{"compound": "Be2 N2 Zn1", "space_group": "P6₃mc", "method": "r2SCANh", "calculated minimum direct band gap [eV]": 3.58, "density ρ [g cm⁻³]": 4.55}
{"compound": "Br1 Cu1 Se2", "space_group": "P2₁/c", "method": "HSE06+D3", "calculated minimum direct band gap [eV]": 2.00, "density ρ [g cm⁻³]": 5.37, "formation energy with respect to competing phases [meV atom⁻¹]": -5}
{"compound": "Ag1 S2 Y1", "space_group": "P2₁2₁2₁", "method": "HSE06", "calculated minimum direct band gap [eV]": 2.51}
{"compound": "knebelite (MnFeSiO₄)", "method": "r2SCAN+U", "calculated minimum direct band gap [eV]": 2.66}
{"compound": "NCl5", "space_group": "R3m", "method": "r2SCAN+D4", "calculated minimum direct band gap [eV]": 2.40}
{"compound": "Cd1 H3 I2 N1", "space_group": "Cm", "method": "HSE06", "calculated minimum direct band gap [eV]": 3.19}
{"compound": "Ba1 O4 Sb2", "space_group": "C2/c", "method": "HSE06", "calculated minimum direct band gap [eV]": 3.34}
{"compound": "C3 N2 S6", "space_group": "P1", "method": "HSE06", "calculated minimum direct band gap [eV]": 1.68}
{"compound": "Cu2 Rb2 S4 Zr1", "space_group": "C2/m", "method": "HSE06", "calculated minimum direct band gap [eV]": 0.81}
{"compound": "tetragonal LiBO₂", "method": "HSE06", "calculated minimum direct band gap [eV]": 9.28, "experiment": "LiBO2 (P21/c): optical gap = 7.56 eV (vacuum-UV transmission cutoff)"}
{"compound": "Li1 O2 Tl1", "space_group": "I4₁/amd", "method": "r²SCAN", "calculated minimum direct band gap [eV]": 1.69}
{"compound": "Cu1 Nb2 O6", "space_group": "P2₁/c", "method": "r²SCAN", "calculated minimum direct band gap [eV]": 0.94}